DFT results

With DFT-r2SCAN, we obtain for RhPd2Zn3 (P4/mmm, No. 123) a shear modulus of elasticity of 59.9 GPa, a modulus of elasticity in tension of 161 GPa, a transverse contraction ratio of 0.34, a mass density of 10.4 g cm⁻³, a bulk modulus B of 172 GPa and a universal anisotropy index A^U of 2.1.
Calculations on C8H16Ba2O14 (P-1, No. 2) with r2SCAN+rVV10 yield a cell volume per atom of 9.6 Å3/atom. Experiment gives it a volume of 9.93 Å³/atom (100 K, diffraction).